{"compound": "La2Pt3Zn", "space_group": "P63/mmc, #194", "method": "DFT (r2SCAN)", "volume [Å³ per atom]": 19.9}
{"compound": "Ba2FeO4", "space_group": "P21/c", "method": "DFT (r2SCAN)", "volume [Å³ per atom]": 16.9}
{"compound": "Ce3Ni2B2N3", "space_group": "I4/mmm", "method": "DFT (r2SCAN)", "formation energy [eV per atom]": -1.23}
{"compound": "Au3Tb2Tl11", "space_group": "P4/mmm, #123", "method": "DFT (r2SCAN)", "formation energy [eV per atom]": -0.26}
{"compound": "BILi4N2", "space_group": "I41/amd, #141", "method": "DFT (r2SCAN)", "volume [Å³ per atom]": 17.0}
{"compound": "IK2MgSb", "space_group": "P63/mmc, #194", "method": "optB86b-vdW", "net magnetic moment [μB per atom]": 0.00}
{"compound": "HfLuNbO6", "space_group": "Pc, #7", "method": "DFT (PBE)", "density [g/cm³]": 8.21, "energy above competing phases [meV/atom]": 50, "cohesive energy [eV/atom]": 7.22}
{"compound": "As4Ba3Li4", "space_group": "Immm, #71", "method": "hybrid DFT (HSE06)", "volume [Å³ per atom]": 24.1}
{"compound": "AlBSO6", "space_group": "P1", "method": "hybrid DFT (HSE06)", "theoretical least direct gap [eV]": 7.48, "density [g/cm³]": 2.11, "energy above competing phases [meV/atom]": 88}
{"compound": "U3Co9Ge2B4", "space_group": "P6/mmm", "method": "DFT (r2SCAN)", "density [g/cm³]": 11.18, "energy above competing phases [meV/atom]": 31, "cohesive energy [eV/atom]": 5.40, "states at Fermi level [per eV per atom]": 0.36}
{"compound": "La4Cu3RhO12", "space_group": "P-1", "method": "DFT (r2SCAN)", "volume [Å³ per atom]": 11.9}
{"compound": "platinum dioxide", "space_group": "P21/c, #14", "method": "r²SCAN+rVV10", "volume [Å³ per atom]": 10.1}
{"compound": "LiCrVO4F", "space_group": "P-1", "method": "PBE+U", "net magnetic moment [μB per atom]": 0.00}
{"compound": "sodium hydroxide", "space_group": "Pnma, #62", "method": "DFT (PBE)", "density [g/cm³]": 1.72, "energy above competing phases [meV/atom]": 21, "cohesive energy [eV/atom]": 3.46, "measured": "NaOH (Cmcm): density = 2.03 g/cm³, cohesive energy = 999.75 kJ/mol (enthalpy of atomisation at 298.15 K)"}
{"compound": "arsenic pentachloride", "space_group": "Pmmn, #59", "system": "gap: HSE06", "method": "the Bethe-Salpeter equation (on r²SCAN's bands)", "binding energy of the lowest singlet exciton by the Bethe-Salpeter equation [eV]": 1.626, "height of the first bright exciton above the lowest singlet [meV]": 791, "total oscillator strength of the first bright exciton [per nm³]": 0.34, "best-polarised oscillator strength of the first bright exciton [per nm³]": 1.0, "height of the lowest singlet exciton above the lowest triplet [meV]": 314.2}
{"compound": "tellurium dioxide", "space_group": "P-421m, #113", "method": "r²SCAN+rVV10", "formation energy [eV per atom]": -1.09, "measured": "TeO2 (P43212): formation enthalpy = -322.7 kJ/mol (298.15 K)"}
{"compound": "As2Au3Rb3", "space_group": "R-3m, #166", "method": "DFT (r2SCAN)", "net magnetic moment [μB per atom]": 0.00}
{"compound": "Be3GaSc2", "space_group": "R-3m, #166", "method": "DFT (r2SCAN)", "density [g/cm³]": 3.71, "energy above competing phases [meV/atom]": 140, "cohesive energy [eV/atom]": 3.96, "states at Fermi level [per eV per atom]": 0.74}
{"compound": "Ca2O13Rb2", "space_group": "Pm, #6", "method": "DFT (r2SCAN)", "largest atomic moment [μB]": 0.33, "magnetisation [T]": 0.00, "lead of parallel spins over the best other order [meV per magnetic atom]": -6}
{"compound": "BaAg2SiTe4", "space_group": "I-42m", "method": "hybrid DFT (HSE06)", "net magnetic moment [μB per atom]": 0.00}
{"compound": "ordered Sr0.5Ca0.5FeO2", "space_group": "I4/mmm, #139", "method": "r²SCAN+U+rVV10", "theoretical least direct gap [eV]": 1.68}
{"compound": "bismuth oxysulfide", "space_group": "P4/nmm, #129", "method": "optB86b-vdW", "volume [Å³ per atom]": 19.0}
{"compound": "Ba2GdCu3O6", "space_group": "P4/mmm", "method": "DFT (r2SCAN)", "volume [Å³ per atom]": 14.8}
{"compound": "CdRb2S4Si", "space_group": "I-42m, #121", "method": "HSEsol", "theoretical band gap [eV]": 4.08}